DFT-PBE run on TiSiO4 [P-3m1], at the lattice parameters of GeSiO4 finished: calculated Eg = 3.77 eV
DFT-PBEsol run on Pb5S2Se2Te [I-4m2], 1 GPa finished: calculated Eg = 0.00 eV
DFT-PBE run on In5AlP2As4 [Pm] finished: a-axis lattice constant = 7.396 Å, b-axis lattice constant = 4.256 Å, c = 10.45 Å, mass density = 4.859 g/cm³, average nearest-neighbor distance = 2.574 Å, conventional unit cell angle β = 90.00 deg
DFT-PBEsol run on Ni2GeSi [P21/m], ε_biax = -1.2% in the (001) plane finished: calculated Eg = 0.00 eV
DFT-r2SCAN run on CoNi3Si8 [Imma] (remark: doubtful) finished: DOS near EF (about ±0.4 eV) = 0.149 states/eV per atom
DFT-PBE run on TaSiC2 [P3m1], (0001) plane strained biaxially by +1%, remaining dimensions unchanged finished: average nearest-neighbor distance = 1.979 Å, shortest Ta–X distance (X in the first shell) = 2.053 Å, d_max from Ta to its first coordination shell = 2.174 Å
DFT-r2SCAN run on MgZnGe4O10 [Amm2] finished: ΘD (elastic) = 577.7 K
mBJ run on ScGa2In3N6 [C2/m], +2% uniaxial strain along [001] finished: calculated Eg = 1.98 eV
DFT-PBEsol run on GeF2 [Fm-3m] finished: softest optical mode frequency at q = 0 (negative if unstable) = -104.2 cm-1, average ε∞ = 3.885, polarization-averaged long-wavelength refractive index = 1.971, ne − no = 0.000
MACE-MPA-0 (machine-learned potential) run on Zr2Nb4C3N3 [P3m1] finished: isotropic shear modulus μ (Hill approximation) = 147.6 GPa, Young's modulus (Voigt–Reuss–Hill average) = 380.0 GPa, single-crystal elastic constant C11 = 512.8 GPa, single-crystal elastic constant C12 = 193.1 GPa, single-crystal elastic constant C13 = 192.9 GPa, single-crystal elastic constant C33 = 493.3 GPa
DFT-PBE run on θ-Al2O3 [C2/m], ε_biax = +2% in the (001) plane finished: electron band mass = 0.36 mₑ
DFT-r2SCAN run on Ti4CN3 [C2/m], ε_biax = +0.75% in the (001) plane finished: V/N = 9.8 Å3/atom
DFT-PBEsol run on La2FeAlO6 [R-3] finished: a-axis lattice constant = 5.363 Å, c = 13.00 Å, mass density = 7.027 g/cm³, average nearest-neighbor distance = 2.007 Å, shortest Al–X distance (X in the first shell) = 1.888 Å, d_max from Al to its first coordination shell = 1.888 Å
r2SCAN+rVV10 run on K2LiMnF6 [Fm-3m] finished: magnetic moment = 0.40 μ_B/atom
DFT-PBE run on hexagonal MoSi2 finished: softest optical mode frequency at q = 0 (negative if unstable) = 191.3 cm-1
MACE-MPA-0 (machine-learned potential) run on TaTi2Al6 [C222] finished: V/N = 16.7 Å3/atom
DFT-PBEsol run on BaCaSn2O6 [P4/mmm], at the lattice parameters of BaPbSn2O6 finished: calculated Eg = 0.99 eV
rSCAN run on MoP [P-6m2], ε_biax = -1.2% in the (0001) plane finished: V/N = 14.2 Å3/atom; vs measured: unstrained MoP (P-6m2): volume 14.35 Å³/atom (diffraction)
GW (G0W0@PBE) run on GaAlS3 [Cc], ε_biax = +1.5% in the (001) plane finished: calculated minimum vertical band gap = 3.661 eV
DFT-r2SCAN run on Mg2ZnHgSTe3 [Pmm2], ε_biax = +0.5% in the (001) plane finished: a-axis lattice constant = 4.396 Å, b-axis lattice constant = 8.982 Å, c = 6.060 Å, mass density = 5.062 g/cm³, average nearest-neighbor distance = 2.598 Å, shortest Zn–X distance (X in the first shell) = 2.505 Å
PET-OMAD-S (machine-learned potential) run on Ru [Im-3m] finished: structural energy difference ΔE relative to the hcp phase = 650.8 meV/atom
PET-OMat-S (machine-learned potential) run on RbCuScN2 [P-4m2] finished: single-crystal elastic constant C44 = 0.35 GPa
DFT-PBEsol run on Mg2AgPt [Fm-3m], 8 GPa finished: V/N = 15.3 Å3/atom
PET-OMat-S (machine-learned potential) run on MgY2SnS6 [P-6m2] finished: formation energy per atom = -1.28 eV per atom